Computed values

* hexagonal-diamond Ge (P63/mmc, #194): optB86b-vdW atomic volume 23.9 Å^3/atom; vs experimental value: Ge (Fd-3m): volume 22.64 Å³/atom (298 K, diffraction)
* Pd2CoFe9 (P4/mmm, #123): MACE-MPA-0 (machine-learned potential) bulk modulus K 181 GPa
* SnZrSr2O6 (P4/m, #83), ε_biax = +2% in the (001) plane, all other strains zero: PBEsol harmonic average of the effective mass of holes over crystal directions 1.183 m0, elastic strain energy 11.03 meV per atom, average in-plane stress (σxx + σyy)/2 (tensile > 0) 6.444 GPa
* Si (C2/m), +3.6% uniaxial strain along [100]: r2SCAN (remark: without LO-TO splitting) highest phonon wavenumber at q = 0 (without LO–TO splitting) 535 1/cm; vs experimental value: unstrained Si (diamond, Fd-3m): highest zone-centre phonon 520.2 cm⁻¹ (single crystal, 298 K, Raman scattering)
* ZnPt3O6 (Cmmm, #65), ε_[100] = +1.5%, uniaxial: r2SCAN elastic strain energy 2.084 meV per atom, uniaxial stress (+ tensile, − compressive) 4.066 GPa
* AlScO3 (R32, #155): PBEsol calculated E_gap 4.42 eV
* B2 ZnCu: LDA density of states within about 0.2 eV of the Fermi energy 0.236 states/eV per atom, mean carrier speed at the Fermi energy 13.74 10⁵ m/s
* GeS (R3m, #160): PBEsol atomic volume 19.3 Å^3/atom; vs experimental value: GeS (Pnma): volume 20.48 Å³/atom (diffraction)
* SiC (R-3m, #166), ε_[11-20] = +1.6%, uniaxial: PBE wavenumber of the lowest-lying optical phonon at the Brillouin zone centre (negative if imaginary) 197.7 1/cm
* B20 CoSi (P213): revPBE atomic volume 11.1 Å^3/atom
* cubic perovskite CdCsBr3 (Pm-3m, #221): r2SCAN atomic volume 34.2 Å^3/atom; vs experimental value: volume 30.28 Å³/atom (diffraction)
* Ti2NiS4 (C2/m, #12): PBE density of states within about 0.2 eV of the Fermi energy 0.355 states/eV per atom
* ZnCd2Te3 (P63mc, #186): PBE atomic volume 34.0 Å^3/atom
* HgCdSSe (R3m, #160), ε_biax = -3% in the (0001) plane, all other strains zero: PET-MAD-S 1.6 (machine-learned potential) wavenumber of the lowest-lying optical phonon at the Brillouin zone centre (negative if imaginary) 19.69 1/cm
* VZr3S8, free-standing 2D crystal: PBEsol formation energy from the elements -1.34 eV/atom
* MnCoS (F-43m): LDA density of states within about 0.2 eV of the Fermi energy 0.613 states/eV per atom, mean carrier speed at the Fermi energy 2.511 10⁵ m/s, spin polarization near the Fermi level 99.89 %, polycrystalline shear modulus in the Voigt-Reuss-Hill approximation 21.39 GPa, VRH Young's modulus 61.69 GPa, C11 208.9 GPa